Calculated properties

Calculations on triclinic C$_{38}$H$_{52}$N$_2$S$_2$ [P$\bar{1}$, No. 2] with r²SCAN+D4 yield a theoretical smallest direct gap of 2.031 eV. Calculations on orthorhombic yttrium scandate (YScO$_3$) [Pnma, No. 62] with HSE06 hybrid DFT yield a theoretical smallest direct gap of 6.308 eV and a median energy of the optical transitions of 10.26 eV. With r2SCAN meta-GGA, we obtain for wurtzite ZnTe [P63mc] (-1.6% biaxial strain in the (10-10) plane) a theoretical smallest direct gap of 1.835 eV. As measured, ZnTe (P63mc) has a band gap of 2.3 eV (nanostructure, micro-photoluminescence of single nanowires at room temperature). With HSE06 hybrid DFT, we obtain for Mg3Sn4GeO8 [Pm] (at 6 GPa) a theoretical smallest direct gap of 0.998 eV.